Computed values

* UPt$_2$Sn [No. 194], +2.4% isotropic strain within the (0001) plane: r2SCAN meta-GGA (remark: doubtful: the cell isn't fully relaxed) atomic volume 22 Å^3/atom
* K2ZrI4Br2 [I4/m]: r2SCAN meta-GGA atomic volume 40 Å^3/atom
* BaSrZnBi$_2$ [No. 36]: MACE-MPA-0 (machine-learned potential) atomic volume 36 Å^3/atom
* orthorhombic CaZrO$_3$ [No. 62]: rigid-ion Morse (force field) atomic volume 13 Å^3/atom [experiment: volume = 12.87 Å³/atom (diffraction)]
* Co$_2$Ag$_3$Al$_3$ [No. 123]: MACE-MPA-0 (machine-learned potential) atomic volume 15 Å^3/atom
* Sn$_2$Ge$_3$Se$_5$ [No. 71]: r2SCAN meta-GGA atomic volume 24 Å^3/atom
* CaPd$_2$SiP [No. 107], -0.5% uniaxial strain parallel to [100]: PET-OMat-S (machine-learned potential) atomic volume 17 Å^3/atom
* Cu$_7$S$_5$SeTe [No. 160]: DFT (PBEsol) atomic volume 18 Å^3/atom